Crystal	Symmetry	Case	expt.	Method	Remark	Result
Al4Se3S3	P1	-	-	PBEsol	-	⟨ε∞⟩ 5.752; direction-averaged n(0) 2.398
KFr2SbH2F4	I4/mmm	-	-	PET-MAD-S 1.6 (machine-learned potential)	-	V/N 22.1 Å3/atom
Zn2SrGe2	P-3m1	-	-	r²SCAN	-	ρ_calc 5.324 g/cm³; mean NN distance 2.638 angstrom; unit-cell edge length a 4.152 angstrom; c lattice constant 7.599 angstrom; Zn-site bond length averaged over the 4 nearest neighbours 2.541 angstrom
CaMg3Te4	P-43m	-	-	HSE06	-	theoretical Eg 3.18 eV
PbCs2Cl2At2	I4/mmm	-	-	PET-MAD-S 1.6 (machine-learned potential)	-	VRH shear modulus G 8.91 GPa; VRH Young's modulus 22.03 GPa; elastic tensor component C11 32.24 GPa; elastic tensor component C12 8.21 GPa; elastic tensor component C13 3.87 GPa; elastic tensor component C33 29.53 GPa
Cu5YSb	P4/mmm	-	-	optB88-vdW	doubtful: it includes the strain energy of another functional's geometry	ΔEf 0.14 eV atom⁻¹
CeAg2Ga	Fm-3m	-	-	PBEsol	-	mean magnitude of the group velocity on the Fermi surface 1.567 10⁵ m/s; degree of spin polarisation around EF 63.21 %; maximum local spin moment 0.533 μB; VRH shear modulus G 13.21 GPa; VRH Young's modulus 37.76 GPa; elastic tensor component C11 107.1 GPa
zinc-blende cadmium telluride	-	+2% (110) biaxial strain	unstrained CdTe (F-43m): highest zone-centre phonon 141 cm⁻¹ (Raman scattering)	PBEsol	without LO-TO splitting	maximum zone-center phonon frequency (no LO-TO splitting) 136 1/cm
CuRu4Ti3	R-3m	lattice fixed to that of Ti3Ru4Al	-	OFR2	-	theoretical Eg 0.00 eV
AuBe5-type Ni5Zr	F-43m	-	formation enthalpy -209.9 kJ/mol (powder, calorimetry)	RPA@PBEsol	doubtful: it includes the strain energy of another functional's geometry	ΔEf -0.30 eV atom⁻¹
PtRh2ScB	P4/mmm	-	-	PBEsol	-	B0 218 GPa
Al2NP	Pmn21	-	-	r²SCAN-L	doubtful	harmonic average of the effective mass of holes over crystal directions 0.431 mₑ
half-Heusler NiZrGe	-	+1.5% (001) biaxial strain	-	PBEsol	-	V/N 16.8 Å3/atom
La6IrO12	R-3	+2.4% uniaxial strain along [0001]	-	r²SCAN	without LO-TO splitting	maximum zone-center phonon frequency (no LO-TO splitting) 658 1/cm
Ga2InBAs4	R3m	-	-	HISS	doubtful	theoretical minimum direct band gap 0.398 eV
Mg4KAs3	R-3m	-	-	r²SCAN+D3(BJ)	-	ΔEf -0.80 eV atom⁻¹
Zn2CdMg2O5	R3m	-	-	PBEsol0	-	theoretical minimum direct band gap 3.066 eV
NiGdAs	P63/mmc	lattice fixed to that of LaNiAs	-	PBEsol+SOC	-	density of states within about 0.2 eV of the Fermi energy 0.565 states/eV per atom; maximum local spin moment 6.767 μB; maximum magnitude of the site-projected orbital moment 0.061 μB
Zr2TaSe6	P-3m1	-	-	r²SCAN+D3(BJ)	-	density of states within about 0.2 eV of the Fermi energy 0.321 states/eV per atom
In4N3Sb	P3m1	on the lattice of In4N3As	-	HSEsol+SOC	-	theoretical Eg 0.00 eV
ZnCdMg2O4	P-42m	-	-	r²SCAN	-	low-frequency dielectric constant 7.4
Al3InSb2As2	Cm	-1.6% (010) biaxial strain	-	r²SCAN+D4	-	theoretical minimum direct band gap 0.484 eV
Al4YSr	F-43m	+0.5% (110) biaxial strain	-	HSE06	-	density of states within about 0.2 eV of the Fermi energy 0.465 states/eV per atom; strain-induced change in total energy 0.487 meV atom⁻¹; half-trace of the in-plane stress tensor (compression negative) 0.738 GPa
GaMoHf	Imma	-	-	PBEsol+DMFT	-	theoretical Eg 0.00 eV